First-principles data

Mg3ZnSe4 [P-43m]; HSE06; calculated minimum vertical band gap 3.228 eV
monoclinic SeS2 (selenium disulfide) [C2, monoclinic], +1% axial strain in the [010] direction; DD-RSH-CAM; calculated minimum vertical band gap 3.044 eV
Al2BP2As [P3m1]; evGW0@r²SCAN; calculated minimum vertical band gap 2.315 eV
chalcopyrite silver indium telluride, under biaxial strain of -1.6% in the (100) plane; GW (G0W0@HSE06); calculated minimum vertical band gap 1.101 eV; vs measured: unstrained AgInTe2 (I-42d): smallest direct gap 1.12 eV (300 K, absorption)
InAl4P4Sb [R3m]; HSE06; calculated minimum vertical band gap 1.416 eV
BaAg2GeSSe3 [P1], +2% uniaxial strain along [100], other dimensions held; evGW0@r²SCAN; calculated minimum vertical band gap 1.714 eV
rhombohedral GeSiC2 [R3m, rhombohedral], -0.5% axial strain in the [0001] direction; PBEsol+D3(BJ); calculated minimum vertical band gap 2.051 eV
rhombohedral CdHgSeTe [R3m, rhombohedral], +3% (0001) biaxial strain, out-of-plane dimension fixed; HSE12; calculated minimum vertical band gap 0.414 eV; strain energy per atom 17.93 meV atom⁻¹; average in-plane normal stress (+ tensile, − compressive) 2.796 GPa
cadmium tin phosphide chalcopyrite, [110], [001] shear strain component = +3%; HSE06; calculated minimum vertical band gap 1.092 eV; strain energy per atom 3.168 meV atom⁻¹; shear stress component 1.327 GPa; vs measured: unstrained CdSnP2 (I-42d): band gap 1.17 eV
cubic Mg2GeSe4 [Fd-3m, cubic]; PBE0; calculated minimum vertical band gap 0.878 eV; vs measured: Mg2GeSe4 (orthorhombic, Pnma): band gap 2.02 eV (single crystal)
trigonal CdHg3Zn2Se6 [P3m1, trigonal]; r²SCANh; calculated minimum vertical band gap 0.627 eV
Ga3B2P5 [R3m], on the lattice of Ga3B2As5; AK13; calculated minimum vertical band gap 1.097 eV